Calculated properties

formula & space group & case & measured & functional & remark & result \\
\hline
NbCoSi & P$\bar{6}$2m & +3.38% [0001]/[1$\bar{1}$00] shear strain & - & DFT (r2SCAN) & - & density of electronic states g(E) within roughly 0.2 eV on either side of the Fermi level 0.750 states/eV per atom; E$_{strain}$ 7.351 meV atom⁻¹; tangential stress 5.260 GPa \\
Ta & Im$\bar{3}$m & at 6 GPa & - & DFT (PBE) & - & density of electronic states g(E) within roughly 0.2 eV on either side of the Fermi level 1.307 states/eV per atom; Fermi-surface average of v$_{F}$ 6.087 10⁵ m/s \\
Ni$_{3}$Fe & Pmmn & - & Fe0.25Ni0.75 (Pm-3m): ordered moment 3.1 μB (single crystal, for Fe, 300 K, atomically ordered, neutron scattering) & DFT (PBEsol) & - & density of electronic states g(E) within roughly 0.2 eV on either side of the Fermi level 0.874 states/eV per atom; spin polarisation in the vicinity of the Fermi level -60.83 %; largest on-site spin moment 2.720 μB; structural energy difference relative to the P2/m form -34.76 meV atom⁻¹ \\
rock salt LaP & - & - & - & WC & doubtful & density of electronic states g(E) within roughly 0.2 eV on either side of the Fermi level 0.115 states/eV per atom \\
Ga$_{3}$SbS$_{4}$ & I4/mmm & -1.5% biaxial strain parallel to (001) & - & DFT (PBE) & doubtful & density of electronic states g(E) within roughly 0.2 eV on either side of the Fermi level 0.456 states/eV per atom \\
δ′-NbN & P63/mmc & - & - & DFT (PBE) & - & density of electronic states g(E) within roughly 0.2 eV on either side of the Fermi level 0.197 states/eV per atom; Fermi-surface average of v$_{F}$ 4.758 10⁵ m/s \\
Ni$_{4}$AgCuSn$_{2}$ & Pm & - & - & DFT (PBEsol) & - & density of electronic states g(E) within roughly 0.2 eV on either side of the Fermi level 0.603 states/eV per atom \\
MgAg$_{2}$La & Fm$\bar{3}$m & - & - & DFT (PBE) & - & density of electronic states g(E) within roughly 0.2 eV on either side of the Fermi level 0.940 states/eV per atom; Fermi-surface average of v$_{F}$ 3.981 10⁵ m/s \\
CoMo & Pm$\bar{3}$m & - & - & PW91 & - & density of electronic states g(E) within roughly 0.2 eV on either side of the Fermi level 1.481 states/eV per atom; Fermi-surface average of v$_{F}$ 3.341 10⁵ m/s; spin polarisation in the vicinity of the Fermi level -19.34 %; largest on-site spin moment 1.494 μB \\
Li2I3 & R-3c & - & - & DFT (PBE) & - & density of electronic states g(E) within roughly 0.2 eV on either side of the Fermi level 0.962 states/eV per atom \\
HfMo2N3 & P-3m1 & - & - & DFT (PBEsol) & - & density of electronic states g(E) within roughly 0.2 eV on either side of the Fermi level 0.497 states/eV per atom \\
FeCoPt & C2/m & +1% biaxial strain in the (100) plane & - & DFT (LDA) & - & density of electronic states g(E) within roughly 0.2 eV on either side of the Fermi level 1.071 states/eV per atom; spin polarisation in the vicinity of the Fermi level -42.78 %; largest on-site spin moment 2.679 μB; E$_{strain}$ 2.776 meV atom⁻¹; mean in-plane stress σ$_{∥}$ (positive = tensile) 4.160 GPa \\
MoMnP$_{2}$ & P$\bar{3}$m1 & constrained to the CrMnP$_{2}$ lattice & - & SCAN & - & density of electronic states g(E) within roughly 0.2 eV on either side of the Fermi level 0.424 states/eV per atom; Fermi-surface average of v$_{F}$ 4.615 10⁵ m/s; spin polarisation in the vicinity of the Fermi level 1.97 %; largest on-site spin moment 1.924 μB \\
TaMnRuAl & F$\bar{4}$3m & - & - & DFT (LDA) & - & density of electronic states g(E) within roughly 0.2 eV on either side of the Fermi level 0.884 states/eV per atom; Fermi-surface average of v$_{F}$ 2.412 10⁵ m/s; spin polarisation in the vicinity of the Fermi level -55.01 %; largest on-site spin moment 0.708 μB \\
Ni$_{3}$Ag$_{3}$GaBi & Pmm2 & at 2.5 GPa & - & DFT (PBEsol) & - & density of electronic states g(E) within roughly 0.2 eV on either side of the Fermi level 0.546 states/eV per atom \\
HfMoC & P3m1 & - & - & DFT (PBE) & - & density of electronic states g(E) within roughly 0.2 eV on either side of the Fermi level 0.660 states/eV per atom; Fermi-surface average of v$_{F}$ 2.095 10⁵ m/s; Drude ħω_p (rms average over x, y and z) 2.208 eV; Drude plasma frequency for light polarized in the basal plane 2.300 eV; Drude plasma frequency for light polarized along c 2.014 eV; direction-averaged ρλ 21.14 10⁻¹⁶ Ω m² \\
LiMgH$_{2}$ & P4/mmm & constrained to the LiZnH$_{2}$ lattice & - & DFT (PBEsol) & - & density of electronic states g(E) within roughly 0.2 eV on either side of the Fermi level 0.209 states/eV per atom; Fermi-surface average of v$_{F}$ 6.622 10⁵ m/s \\
AgSn$_{4}$ & P$\bar{6}$m2 & - & - & DFT (r2SCAN) & doubtful & density of electronic states g(E) within roughly 0.2 eV on either side of the Fermi level 0.393 states/eV per atom \\
TiPt$_{2}$NiSi$_{4}$ & Pm & +1% biaxial strain parallel to (010) & - & DFT (PBE) & - & density of electronic states g(E) within roughly 0.2 eV on either side of the Fermi level 0.589 states/eV per atom; E$_{strain}$ 1.709 meV atom⁻¹; mean in-plane stress σ$_{∥}$ (positive = tensile) 1.714 GPa \\
RuW$_{7}$ & Im$\bar{3}$m & -1.6% [111] uniaxial strain & - & DFT (PBEsol) & - & density of electronic states g(E) within roughly 0.2 eV on either side of the Fermi level 0.689 states/eV per atom; E$_{strain}$ 4.980 meV atom⁻¹; uniaxial stress (tension positive) -6.814 GPa \\
CdSnPBi & R3m & constrained to the CdSnPSb lattice & - & PBE+D3(BJ) & doubtful & density of electronic states g(E) within roughly 0.2 eV on either side of the Fermi level 0.045 states/eV per atom \\
Hf$_{4}$WN$_{5}$ & I4/mmm & - & - & DFT (PBE) & doubtful & density of electronic states g(E) within roughly 0.2 eV on either side of the Fermi level 0.352 states/eV per atom \\
TiNbV$_{2}$N$_{4}$ & P3m1 & -3% biaxial strain parallel to (0001) & - & DFT (r2SCAN) & - & density of electronic states g(E) within roughly 0.2 eV on either side of the Fermi level 0.441 states/eV per atom \\
1T-FeCl$_{2}$ & P$\bar{3}$m1 & relaxed from C2/m & FeCl2 (R-3m): ordered moment 4.2 μB (for Fe, 4.2 K) & DFT (PBEsol) & - & density of electronic states g(E) within roughly 0.2 eV on either side of the Fermi level 0.761 states/eV per atom; Fermi-surface average of v$_{F}$ 1.564 10⁵ m/s; spin polarisation in the vicinity of the Fermi level -100 %; largest on-site spin moment 3.423 μB \\
hcp Re & - & - & - & DFT (r2SCAN) & - & density of electronic states g(E) within roughly 0.2 eV on either side of the Fermi level 0.800 states/eV per atom; Fermi-surface average of v$_{F}$ 5.722 10⁵ m/s \\
MgCu$_{3}$S$_{4}$ & P4mm & - & - & rev-vdW-DF2 & - & density of electronic states g(E) within roughly 0.2 eV on either side of the Fermi level 0.338 states/eV per atom \\
Hg$_{2}$Ga$_{2}$Se$_{3}$Te & P3m1 & - & - & DFT (LDA) & - & density of electronic states g(E) within roughly 0.2 eV on either side of the Fermi level 0.452 states/eV per atom \\
TiTaW2N4 & P2/m & at 2.5 GPa & - & DFT (r2SCAN) & - & density of electronic states g(E) within roughly 0.2 eV on either side of the Fermi level 0.509 states/eV per atom \\
TaMnB$_{4}$ & R3m & +2% biaxial strain parallel to (0001) & - & DFT (PBE) & - & density of electronic states g(E) within roughly 0.2 eV on either side of the Fermi level 0.396 states/eV per atom; spin polarisation in the vicinity of the Fermi level 18.21 %; largest on-site spin moment 1.550 μB \\
Ta$_{3}$Al$_{5}$ & Pmmm & - & - & BLYP & - & density of electronic states g(E) within roughly 0.2 eV on either side of the Fermi level 0.500 states/eV per atom \\
Mn$_{2}$AuAl & Pmmm & +1.5% biaxial strain parallel to (001) & - & DFT (LDA) & - & density of electronic states g(E) within roughly 0.2 eV on either side of the Fermi level 0.913 states/eV per atom; Fermi-surface average of v$_{F}$ 2.832 10⁵ m/s; spin polarisation in the vicinity of the Fermi level -39.20 %; largest on-site spin moment 2.759 μB \\
BiFeO3 & R3c & -1.5% biaxial strain in the (0001) plane & BiFeO3 (R3c): ordered moment 3.9 μB (for Fe, give or take 0.2, including the spin that spreads onto neighbouring oxygen, at 5 K, by inelastic neutron scattering, on a single crystal) & DFT (PBEsol) & not the ground state & density of electronic states g(E) within roughly 0.2 eV on either side of the Fermi level 0.577 states/eV per atom; spin polarisation in the vicinity of the Fermi level -63.34 %; largest on-site spin moment 2.516 μB; E$_{strain}$ 4.313 meV atom⁻¹; mean in-plane stress σ$_{∥}$ (positive = tensile) -4.088 GPa \\